Simulation summary

Compound, Symmetry, System, Functional, Result, experiment
ordered Mg0.375Cd0.625S0.875Se0.125, "P3m1, no. 156", -, PBEsol, ρ_calc 4.021 g/cc; average distance from each atom to its closest neighbor 2.488 Å; cell parameter a 4.103 Å; lattice parameter c 26.58 Å; average of the 4 shortest interatomic distances from the Cd site 2.532 Å, -
Pb3Sn2S7, "I4/mmm, no. 139", -, PBEsol, ρ_calc 6.208 g/cc; average distance from each atom to its closest neighbor 2.594 Å; cell parameter a 4.935 Å; lattice parameter c 23.80 Å; average of the 6 shortest interatomic distances from the Sn site 2.512 Å, -
TiWO5, "C2, no. 5", -, r2SCAN, ρ_calc 6.582 g/cc; average distance from each atom to its closest neighbor 1.851 Å; cell parameter a 12.51 Å; unit-cell parameter b 4.778 Å; lattice parameter c 5.406 Å; cell angle beta (conventional cell) 103.2 °, -
B2NAs, "P-6m2, no. 187", -, rev-vdW-DF2, ρ_calc 3.433 g/cc; average distance from each atom to its closest neighbor 1.765 Å; cell parameter a 3.057 Å; lattice parameter c 6.606 Å; average of the 3 shortest interatomic distances from the As site 1.765 Å, -
TaNbC, "P2/m, no. 10", -, PBE, ρ_calc 11.24 g/cc; average distance from each atom to its closest neighbor 2.195 Å; cell parameter a 4.973 Å; unit-cell parameter b 3.130 Å; lattice parameter c 10.85 Å; cell angle beta (conventional cell) 90.03 °, -
CoAgSn2, "Pmn2_1, no. 31", -, PBE, ρ_calc 8.389 g/cc; average distance from each atom to its closest neighbor 2.648 Å; cell parameter a 3.330 Å; unit-cell parameter b 6.872 Å; lattice parameter c 6.994 Å; average distance from the Sn site to its first coordination shell 2.584 Å, -
rock-salt VH, -, -, PBEsol, ρ_calc 5.809 g/cc; average distance from each atom to its closest neighbor 1.951 Å; cell parameter a 3.902 Å; average of the 6 shortest interatomic distances from the V site 1.951 Å, VH (phase not stated): density = 5.4 g/cm³
BaPbSn2S6, "P4/mmm, no. 123", -, PBEsol, ρ_calc 5.207 g/cc; average distance from each atom to its closest neighbor 2.683 Å; cell parameter a 4.972 Å; lattice parameter c 9.989 Å; average of the 2 shortest interatomic distances from the S site 2.503 Å, -
RhNiAuZn, "F-43m, no. 216", -, PBEsol, ρ_calc 13.07 g/cc; average distance from each atom to its closest neighbor 2.596 Å; cell parameter a 5.995 Å; average of the 8 shortest interatomic distances from the Rh site 2.596 Å, -
KLi2PS4, "I-42m, no. 121", -, PBE, ρ_calc 2.011 g/cc; average distance from each atom to its closest neighbor 2.318 Å; cell parameter a 6.509 Å; lattice parameter c 8.272 Å; average of the 4 shortest interatomic distances from the Li site 2.539 Å, -
ordered PtGe0.25Si0.75, "R3m, no. 160", -, PBE, ρ_calc 12.52 g/cc; average distance from each atom to its closest neighbor 2.511 Å; cell parameter a 7.038 Å; lattice parameter c 8.692 Å; average of the 13 shortest interatomic distances from the Pt site 2.975 Å, -
Al5BN3As3, Cm, at 3 GPa, PBEsol, ρ_calc 4.033 g/cc; average distance from each atom to its closest neighbor 1.970 Å; average of the 4 shortest interatomic distances from the As site 2.500 Å, -
Ga-III, I4/mmm, -, PBE, ρ_calc 6.130 g/cc; average distance from each atom to its closest neighbor 2.982 Å; cell parameter a 3.004 Å; lattice parameter c 4.185 Å; average of the 12 shortest interatomic distances from the Ga site 2.989 Å, Ga (Cmce): density = 5905 kg/m³ (298 K)
TiAu2, "I4/mmm, no. 139", -, PBEsol, ρ_calc 14.89 g/cc; average distance from each atom to its closest neighbor 2.788 Å; cell parameter a 3.413 Å; lattice parameter c 8.460 Å; average of the 10 shortest interatomic distances from the Ti site 2.797 Å, "a = 3.419, c = 8.514 Å (C11b)"
wurtzite CdTe, P63mc, -, PBEsol, ρ_calc 5.831 g/cc; average distance from each atom to its closest neighbor 2.809 Å; cell parameter a 4.583 Å; lattice parameter c 7.516 Å; average of the 4 shortest interatomic distances from the Cd site 2.810 Å, "density = 5.9 g/cm³ (wurtzite, 300 K), a = 4.57, c = 7.47 Å"
Ni3Ag4, "I4/mmm, no. 139", -, PBEsol, ρ_calc 10.35 g/cc; average distance from each atom to its closest neighbor 2.570 Å; cell parameter a 2.761 Å; lattice parameter c 25.56 Å; average of the 12 shortest interatomic distances from the Ag site 2.768 Å, -
VNBr, "Cmmm, no. 65", -, PBE, ρ_calc 5.241 g/cc; average distance from each atom to its closest neighbor 2.124 Å; cell parameter a 6.374 Å; unit-cell parameter b 9.381 Å; lattice parameter c 3.070 Å; average distance from the V site to its first coordination shell 1.969 Å, -
Cs2AgBiBr6, "P4/mmm, no. 123", P4/mmm order with 33% unlike pairs, PBEsol, ρ_calc 4.896 g/cc; average distance from each atom to its closest neighbor 2.977 Å, -
ordered Ba0.5Sr0.5HfO3, "P4/mmm, no. 123", P4/mmm order with 67% unlike pairs, PBE, ρ_calc 7.709 g/cc; average distance from each atom to its closest neighbor 2.261 Å, -
4H-SiC, -, started as P63mc (form 1), PBEsol, ρ_calc 3.216 g/cc; average distance from each atom to its closest neighbor 1.886 Å; cell parameter a 3.080 Å; lattice parameter c 10.08 Å; minimum nearest-neighbour distance for Si 1.884 Å, "density = 3.2 g/cm³ (4H), a = 3.08 Å (4H, may contain about 1 at% Al, X-ray diffraction)"
In2Ga5As7, "Cm, no. 8", Cm order with 33% unlike pairs, PBE, ρ_calc 5.135 g/cc; average distance from each atom to its closest neighbor 2.520 Å; cell parameter a 13.78 Å; unit-cell parameter b 4.155 Å; lattice parameter c 12.52 Å; cell angle beta (conventional cell) 95.82 °, -
PtCu2Al, "Cmmm, no. 65", -, PBE, ρ_calc 10.58 g/cc; average distance from each atom to its closest neighbor 2.592 Å; cell parameter a 5.183 Å; unit-cell parameter b 7.426 Å; lattice parameter c 2.848 Å; average of the 12 shortest interatomic distances from the Pt site 2.690 Å, -
Sn5Cd3O8, "P4mm, no. 99", -, rVV10, ρ_calc 5.421 g/cc; average distance from each atom to its closest neighbor 2.236 Å; cell parameter a 4.021 Å; lattice parameter c 20.05 Å; average of the 2 shortest interatomic distances from the Cd site 2.297 Å, -
B2 RuAl, -, -0.8% uniaxial strain along [001], PBEsol, ρ_calc 8.092 g/cc; average distance from each atom to its closest neighbor 2.575 Å; shortest Al–neighbor distance in the first coordination shell 2.575 Å; distance from Al to its farthest first-shell neighbor 2.575 Å; average Poisson strain 0.256 %, "unstrained RuAl (CsCl type (B2), Pm-3m): density = 7.87 g/cm³ (theoretical density)"
Fe2MnNi5, Pmmm, -, PBE, ρ_calc 8.335 g/cc; average distance from each atom to its closest neighbor 2.497 Å; cell parameter a 3.523 Å; unit-cell parameter b 3.585 Å; lattice parameter c 7.257 Å; average of the 12 shortest interatomic distances from the Mn site 2.555 Å, -
ZrSeS, "Imma, no. 74", -, PBEsol, ρ_calc 4.689 g/cc; average distance from each atom to its closest neighbor 2.592 Å; cell parameter a 7.329 Å; unit-cell parameter b 7.515 Å; lattice parameter c 10.40 Å; average of the 6 shortest interatomic distances from the Zr site 2.614 Å, -
ordered Ga0.5Al0.5N, "P-4m2, no. 115", -, PBEsol, ρ_calc 4.743 g/cc; average distance from each atom to its closest neighbor 1.914 Å; cell parameter a 3.141 Å; lattice parameter c 8.851 Å; average of the 4 shortest interatomic distances from the N site 1.921 Å, -
WZ GaAs, -, -, PBEsol, ρ_calc 5.219 g/cc; average distance from each atom to its closest neighbor 2.461 Å; cell parameter a 4.011 Å; lattice parameter c 6.607 Å; minimum nearest-neighbour distance for Ga 2.461 Å, "a = 3.989, c = 6.564 Å (powder); GaAs (cubic, F-43m): density = 5.32 g/cm³ (298 K)"
Co4N, "Pm-3m, no. 221", -, PBEsol, ρ_calc 8.393 g/cc; average distance from each atom to its closest neighbor 1.987 Å; cell parameter a 3.669 Å; average distance from the Co site to its first coordination shell 2.341 Å, a = 3.738 Å
Nb3Rh, "Pm-3n, no. 223", -0.8% biaxial strain in the (001) plane, PBEsol, ρ_calc 9.634 g/cc; average distance from each atom to its closest neighbor 2.614 Å; shortest Nb–neighbor distance in the first coordination shell 2.531 Å; distance from Nb to its farthest first-shell neighbor 3.129 Å; relative change in the (001) interplanar spacing 0.480 %, -
TiMoN2, "P-3m1, no. 164", -, r2SCAN, ρ_calc 7.252 g/cc; average distance from each atom to its closest neighbor 2.138 Å; cell parameter a 2.863 Å; lattice parameter c 5.543 Å; average of the 6 shortest interatomic distances from the Ti site 2.118 Å, -
ordered SnTe0.5S0.5, "P4/mmm, no. 123", -, PBEsol, ρ_calc 5.947 g/cc; average distance from each atom to its closest neighbor 3.025 Å; cell parameter a 4.278 Å; lattice parameter c 6.057 Å; average of the 6 shortest interatomic distances from the Sn site 3.026 Å, -